First-principles data

M06 run on Si11C (space group Pmm2), neutral Si interstitial, 48-atom cell (remark: doubtful) finished: theoretical maximum gap around the Fermi energy = 1.562 eV, theoretical HOMO-LUMO gap = 1.562 eV
HSE06 run on ordered Mg0.25Cd0.75Te (space group I-42m), neutral tellurium vacancy, 32-atom supercell, referenced to the pure elements (remark: doubtful: it includes the strain energy of another functional's geometry) finished: energy of formation = 3.20 eV
EV93 run on magnesium vanadium iodide (Mg2VI6) (space group C2/m), nanosheet, 1L nanosheet finished: net magnetization = 0.33 μ_B/atom
r²SCAN run on NiCu2Al (space group I-4m2) finished: enthalpy of formation = -0.28 eV/atom
HSE06 run on chromium germanide (CrGe2) (space group Pnma) finished: density of states within about 0.4 eV of the Fermi energy = 0.088 states/eV per atom
r²SCAN run on Ti5Si (space group R32), (10-10) surface, 8.6 Å film finished: density of states within about 0.2 eV of the Fermi energy = 1.086 states/eV per atom
HISS run on Mg3BN3 (magnesium boronitride) (space group P4/mmm), carbon at the nitrogen position (6-fold site), 1 out of 24 finished: theoretical maximum gap around the Fermi energy = 1.125 eV, theoretical HOMO-LUMO gap = 0.000 eV, total spin magnetic moment of the cell = 1 μ_B, maximum local spin moment = 0.499 μ_B
r²SCAN run on NiFe intermetallic (space group I41/amd) finished: cell parameter a = 3.505 Å, lattice parameter c = 7.341 Å, density = 8.436 g/cm³, average nearest-neighbour interatomic distance = 2.478 Å, shortest interatomic distance = 2.478 Å; vs expt.: NiFe (tetrataenite, P4/mmm): density = 8.275 g/cm³ (calculated from cell)
GGA-PBEsol run on Al2Ge2O7 (space group C2/c) finished: average volume per atom = 11.5 Å³/atom; vs expt.: volume = 11.39 Å³/atom (diffraction)
LDA run on V3Mo2Rh (space group P4/mmm), (101) surface, 5.7 Å film finished: density of states within about 0.2 eV of the Fermi energy = 1.254 states/eV per atom
SG4 run on Ca5MgTe4S2 (space group C2/m) (remark: doubtful) finished: conduction-band effective mass = 0.39 m0
TM run on Al2In2BAs5 (space group R3m), neutral indium vacancy (site 1 of 2), cell size N_atoms = 40 (remark: doubtful: the moment doesn't fit the electron count, so bands are partly filled on this k-mesh) finished: total spin magnetic moment of the cell = 0.631 μ_B, maximum local spin moment = 0.065 μ_B
HISS run on La2PtPd intermetallic (space group R-3m), (11-20)-oriented surface, slab thickness = 8.4 Å finished: density of states within about 0.2 eV of the Fermi energy = 0.528 states/eV per atom
HSE06 run on magnesium zirconium nitride (MgZrN2) (space group I41/amd) finished: theoretical band gap = 1.61 eV
SCAN+rVV10 run on lithium iridium iodide (Li2IrI6) (space group P-31m) (remark: doubtful: the cells may be in different spin or electronic states, so their differences needn't come from the stated change) finished: density of states within about 0.4 eV of the Fermi energy = 0.721 states/eV per atom
HSE06 run on Ca3N2 (tricalcium dinitride) (space group C2/m), (001)-oriented surface, slab thickness = 15.1 Å (remark: doubtful: the gap is so narrow that the bands may be crossed or inverted) finished: theoretical direct gap E_g,dir = 0.360 eV; vs expt.: bulk Ca3N2 (α, anti-bixbyite, Ia-3): band gap = 1.55 eV
PBEsol+DMFT run on CoNiCu3Al5 intermetallic (space group P4mm), (110)-oriented surface, slab thickness = 4.1 Å finished: maximum long-time d-shell magnetic moment in the paramagnetic phase = 0.645 μ_B, largest instantaneous d-electron local moment = 1.446 μ_B, quasiparticle mass enhancement factor m*/m_b = 1.609
HSE06 run on TiAl3 (titanium trialuminide), (111) slab, approximately 11 Å thick, with Pt on the outermost Al sites finished: work function φ = 4.41 eV
MACE-MPA-0 (machine-learned potential) run on Y2Rh2Zn intermetallic (space group Immm), (100)-oriented surface, slab thickness = 10.2 Å finished: specific surface energy = 1.25 J m-2
vdW-DF3-opt1 run on SrCF (010) (space group C2/m), slab thickness = 6.1 Å finished: electron affinity χ = 1.38 eV
LDA run on MgTaRuCo intermetallic (space group F-43m), nickel at the cobalt position, 1 out of 8 finished: density of states within about 0.4 eV of the Fermi energy = 0.432 states/eV per atom
r²SCAN run on Zn6GeO8 (space group Fm-3m) finished: theoretical band gap = 1.94 eV
r²SCAN run on Al3B5P5As3 (space group P3m1), selenium at the phosphorus position (site 1 of 5), 1 out of 15 (remark: doubtful: the cells may differ in a second way, such as a distortion that only some of them made, so their differences needn't come from the stated change) finished: mean distance between the dopant and its 4 nearest neighbours = 2.328 Å
r²SCAN run on lanthanum bismuth telluride (LaBiTe) (space group Pnma), (100)-oriented surface, slab thickness = 12.0 Å finished: average nearest-neighbour interatomic distance = 3.278 Å, slab thickness between the outermost nuclei = 10.61 Å, shortest interatomic distance = 3.099 Å
HISS run on Cd3Zn2Te5 (space group I-4m2), (100) surface, 8.9 Å film finished: electron affinity χ = 3.39 eV
r²SCAN run on gold bismuth arsenide (AuBi2As), (11-20) slab, ≈10-Å-thick layer, indices in the ordered crystal's lattice basis (remark: doubtful) finished: density of states within about 0.2 eV of the Fermi energy = 0.347 states/eV per atom
HSE06 run on B4P2AsSb (space group P-4m2), neutral boron vacancy (next to 2 As and 2 P), cell size N_atoms = 32 finished: theoretical HOMO-LUMO gap = 0.000 eV
HSE06 run on LaFeCoB2 (space group I-4m2) finished: B_0 = 142 GPa
optB88-vdW run on palladium telluride (Pd2Te3) (space group R-3m), (11-20)-oriented surface, slab thickness = 8.1 Å finished: density of states within about 0.2 eV of the Fermi energy = 0.528 states/eV per atom
r²SCAN run on Au8CuIn2 intermetallic (space group Immm) finished: density of states within about 0.4 eV of the Fermi energy = 0.309 states/eV per atom
SevenNet-l3i5 (machine-learned potential) run on LaAlO3 (lanthanum aluminium oxide) (space group C2/c), (010)-oriented surface, slab thickness = 9.8 Å finished: specific surface energy = 1.02 J m-2
GGA-PBEsol run on Y5Ir2 intermetallic, (001) slab, ~7 Å thick finished: work function φ = 3.22 eV